NbW2MoSe8 (P-6m2) | PW91 | theoretical band gap 0.00 eV
HfZrS4, sheet, +1% uniaxial strain in its plane, at right angles to a shortest lattice vector | GLLB-SC | theoretical band gap 2.42 eV
titanium monosilicide (F-43m) | SCAN | theoretical band gap 0.24 eV [expt.: TiSi (Pnma): band gap 0 eV (metallic, no gap)]
Tl2BiSbS4 (C2/m), sheared by +1.5% between the [100] and [010] axes | DFT-HSE06 | theoretical band gap 0.41 eV
LiHgP (F-43m), under biaxial strain of +1% in the (111) plane | DFT (LDA) | theoretical band gap 0.00 eV
Cu2InGaS4 (I-4) | DFT-PBEsol | theoretical band gap 0.37 eV
GaAlN2 (R3m) | PBEsol+D3(BJ) | theoretical band gap 2.84 eV
InGa2AlO6 (Cm) | SCAN | theoretical band gap 2.59 eV
Hf3ZrO8 (P-42m), under biaxial strain of -1.2% in the (001) plane | HSE06@PBE | theoretical band gap 6.42 eV
Pb3ZnO4 (Cm), keeping the Sn3ZnO4 lattice | rev-vdW-DF2 | theoretical band gap 0.89 eV
Si7C (P3m1) | DFT-r2SCAN | theoretical band gap 0.00 eV
YSc2N3 (P-3m1) | PBE+SOC (remark: doubtful: so small a gap may close between the k-points) | theoretical band gap 0.02 eV
WMoSe2Te2 (P3m1) | GW (G0W0 from PBE) (remark: doubtful: the k-points may have missed a band edge, or a crossing of bands) | theoretical band gap 0.95 eV
Mo2S3Se (P3m1), under uniaxial strain of +3.6% in the [11-20] direction, other dimensions fixed | GW (G0W0 from PBE) | theoretical band gap 0.96 eV [expt.: Mo2S3Se (alloy, P63/mmc): optical gap 1.79 eV (1 layer, photoluminescence)]
YInGaN3 (Imm2), on the lattice of YInAlN3 | DFT-PBEsol | theoretical band gap 0.87 eV
diplatinum silicide (P6_3/mmc) | PW91 | theoretical band gap 0.00 eV
Fe5Co2Ni3 (P2/m), -2% [010] uniaxial strain | DFT-PBE | theoretical band gap 0.00 eV
SiGe (Imm2), under biaxial strain of +1% in the (010) plane | GFN1-xTB (tight binding) | theoretical band gap 0.24 eV [expt.: Si0.5Ge0.5 (alloy, amorphous): optical gap 1.45 eV (film, hydrogenated a-Si,Ge:H, about 50 at.% Ge, glow discharge, Tauc plot)]
Pt3Au (Pm-3m) | AM05 | theoretical band gap 0.00 eV
HfSnS2Se2 (P3m1), under biaxial strain of -2.4% in the (0001) plane | PBE0 | theoretical band gap 1.72 eV
InGa3N4 (P6_3mc), sheared by +3.38% between the [1-100] and [0001] axes | PBE+D3(BJ) | theoretical band gap 1.18 eV [expt.: In0.25Ga0.75N (alloy, wurtzite, P63mc): band gap 2.71 eV (film, spectroscopic ellipsometry)]
GeSiN2O (P2_1), under biaxial strain of +2.25% in the (100) plane | HSEsol | theoretical band gap 4.82 eV
MgCdTe2 (R3m) | r2SCAN+rVV10 | theoretical band gap 1.84 eV
Cs2TiBr3I3 (R3m), keeping the Cs2ZrBr3I3 lattice | DFT-PBEsol | theoretical band gap 0.91 eV
YScAuGa (P-43m) | DFT-PBEsol | theoretical band gap 0.00 eV
Sn3SeTe2 (C2/m), keeping the Ge3SeTe2 lattice | DFT-PBEsol | theoretical band gap 0.00 eV
SnGe (R-3m) | DFT (LDA) | theoretical band gap 0.00 eV
Ni2SiO4 (Fd-3m) | DFT-r2SCAN | theoretical band gap 2.33 eV
Ba2ZrTiSe6 (Pmm2), at 3 GPa | DFT (LDA) | theoretical band gap 0.00 eV
Cd2STe (P3m1), under biaxial strain of -0.75% in the (0001) plane | DFT-HSE06 | theoretical band gap 0.65 eV
SnGeO4 (Pmn21) | GW (G0W0 from PBE) | theoretical band gap 1.97 eV
YInN2 (R-3m) | DFT-PBE | theoretical band gap 1.45 eV